Task: estimate the r²SCAN+D3(BJ) result for GaCuP₂Se₆ (space group P-31c).
Answer: volume 22.2 Å³/atom

Task: estimate the PBEsol result for Ge₅Si₈C (space group R3m).
Answer: volume 19.6 Å³/atom

Task: estimate the PBEsol result for TiRe₃S₄Te₄ (space group R3m).
Answer: volume 21.4 Å³/atom

Task: estimate the rev-vdW-DF2 result for PtMo2Se2Te4 (space group P-6m2).
Answer: volume 24.9 Å³/atom

As measured, C10H12O8 (P-1) at ambient pressure has a volume of 9.93 Å³/atom (295 K, diffraction).
Task: estimate the r²SCAN+D3(BJ) result for C₁₀H₁₂O₈ (space group P-1) (at 1 GPa).
Answer: volume 8.8 Å³/atom

Task: estimate the PBEsol result for Mo₄V₃ (space group I4/mmm) (+0.75% biaxial strain in the (110) plane).
Answer: volume 14.3 Å³/atom

Q: What does rVV10 give for WHfS₂Se₂ (space group P-3m1)?
A: The volume is 21.9 Å³/atom.

Measurements on TaKO3 (Pm-3m) at ambient pressure find a volume of 12.69 Å³/atom (298 K, diffraction).
Task: estimate the HSE06 result for TaKO₃ (space group Pnma) (at 3 GPa).
Answer: volume 14.7 Å³/atom

When Cu3SbS4 (I-42m) is measured, the volume is 19.49 Å³/atom (diffraction).
Q: What does PBEsol give for famatinite Cu₃SbS₄?
A: The volume is 19.0 Å³/atom.

In experiments on SrAg2Sn2 (I4/mmm), the volume is 25.58 Å³/atom (diffraction).
Q: What does PET-OMat-S (machine-learned potential) give for SrAg2Sn2 (space group Pmmn)?
A: The volume is 26.3 Å³/atom.

Task: estimate the r²SCAN result for Au₃PO₆ (space group Cmmm).
Answer: volume 13.0 Å³/atom

Task: estimate the rVV10 result for TaHfTiSe₆ (space group P3m1).
Answer: volume 23.7 Å³/atom

Q: What does r²SCAN+D3(BJ) give for C₁₈H₁₀O₂ (space group P2₁/c)?
A: The volume is 9.8 Å³/atom.

Task: estimate the rev-vdW-DF2 result for PNO2Cl6 (space group C2/m).
Answer: volume 20.9 Å³/atom

Q: What does PET-OMAD-S (machine-learned potential) give for ZnCu₂Sc (space group P4/mmm) (P4/mmm order with 67% unlike pairs)?
A: The volume is 14.7 Å³/atom.

Task: estimate the PBEsol result for P4Te3 (space group R-3m) (remark: doubtful: it relaxed to a cell whose proportions differ from the given one's by over 8%).
Answer: volume 21.5 Å³/atom

Q: What does r²SCAN give for V₂Ti₂CN₃ (space group Cmmm)?
A: The volume is 9.2 Å³/atom.

Q: What does MS-PBEl give for InCuAg (space group I4/mmm)?
A: The volume is 17.8 Å³/atom.

Q: What does HSE06 give for YGe₂ (space group I4₁/amd) (-1% biaxial strain in the (001) plane)?
A: The volume is 21.4 Å³/atom.

Q: What does PBEsol give for Ti2MoIr2CoAl2 (space group P-4m2)?
A: The volume is 13.8 Å³/atom.

Task: estimate the PBEsol result for Bi₂In₂Au₅Co (space group P3m1) (at 2 GPa).
Answer: volume 20.8 Å³/atom

Q: What does HSEsol give for Sc3VC2P2 (space group P-3m1)?
A: The volume is 13.8 Å³/atom.

Task: estimate the r²SCAN result for MnLiPO (space group Pmma).
Answer: volume 13.2 Å³/atom

Q: What does LDA give for Cd3Zn2S5 (space group I-4m2)?
A: The volume is 21.5 Å³/atom.

Task: estimate the r²SCAN result for Ga₂In₂BN₅ (space group R3m).
Answer: volume 12.0 Å³/atom

Q: What does rVV10 give for CI₃F₃Si (space group C2/m) (at 4.5 GPa)?
A: The volume is 22.4 Å³/atom.

Q: What does MACE-MPA-0 (machine-learned potential) give for W₂Se (space group C2/m)?
A: The volume is 18.0 Å³/atom.

Task: estimate the r²SCAN result for AlIn₄N₃As₂ (space group Cm) (+1% uniaxial strain along [010]).
Answer: volume 18.6 Å³/atom

Q: What does LDA give for Na₂CsOCl (space group P4/mbm)?
A: The volume is 23.6 Å³/atom.

Q: What does HSE06+D3 give for Ga₂InTeSe₂ (space group P3m1) (at 1.5 GPa)?
A: The volume is 26.9 Å³/atom.

Q: What does PET-OMAD-S (machine-learned potential) give for La3Hg2Sn4 (space group C2/m)?
A: The volume is 28.5 Å³/atom.

Task: estimate the PET-MAD-S 1.6 (machine-learned potential) result for Sn₂CdNa₆ (space group C2/m).
Answer: volume 28.8 Å³/atom